Calculated properties

## MgNbZn₂ [P4/mmm]
r2SCAN results
formation enthalpy: -0.08 eV/atom

## CaMnSi2O6 [R-3]
r2SCAN results
formation enthalpy: -2.62 eV/atom
experiment: CaMnSi2O6 (clinopyroxene, C2/c): formation enthalpy -2947.2 kJ/mol (298 K)

## CsFeF6 [R-3m]
HSE06 results
calculated band gap Eg: 4.10 eV

## VRh3 [Pm-3m]
PBEsol results
crystallographic density Dx: 11.28 g/cm3
average distance from each atom to its closest neighbor: 2.655 Å
lattice parameter a: 3.755 Å
mean distance between the rhodium site and the 12 closest atoms: 2.655 Å
experiment: a = 3.795 Å (diffraction)

## F₅K₂P [I4mm]
LDA results
formation enthalpy: -2.74 eV/atom

## AlMnRh₂ [Fm-3m]
HSE06 results
average DOS within approximately ±0.2 eV of the Fermi level: 0.279 states/eV per atom
near-EF spin polarization: 8.40 %
maximum spin magnetic moment on a single atom: 4.199 μ_B

## 1T-hafnium(IV) selenide [P-3m1], strained +4.5% in shear between [1-100] and [0001]
HSE06+D3 results
average distance from each atom to its closest neighbor: 2.659 Å
smallest first-neighbour distance of selenium: 2.659 Å
maximum first-shell bond length around selenium: 2.661 Å

## AlMoSi [Fdd2]
PET-OMAD-S (machine-learned potential) results
frequency of the lowest Γ-point optical mode (negative values denote imaginary frequencies): 157.5 1/cm

## AsLaPRh₂ [I4mm]
WC results
average DOS within approximately ±0.2 eV of the Fermi level: 0.789 states/eV per atom

## L12 Rh₃Ta
r2SCAN results
lattice parameter a: 3.864 Å
crystallographic density Dx: 14.10 g/cm3
average distance from each atom to its closest neighbor: 2.732 Å
experiment: a = 3.86 Å (L1_2)

## Au₄PdSn [C2/m], +2.25% (010) biaxial strain
r2SCAN results
lattice parameter a: 9.847 Å
b: 4.037 Å
lattice constant c: 5.789 Å
crystallographic density Dx: 15.57 g/cm3
average distance from each atom to its closest neighbor: 2.851 Å
smallest first-neighbour distance of palladium: 2.868 Å

## Sc2RuIr [Fm-3m]
PBEsol results
remark: without LO-TO splitting
maximum zone-center phonon frequency (no LO-TO splitting): 280 1/cm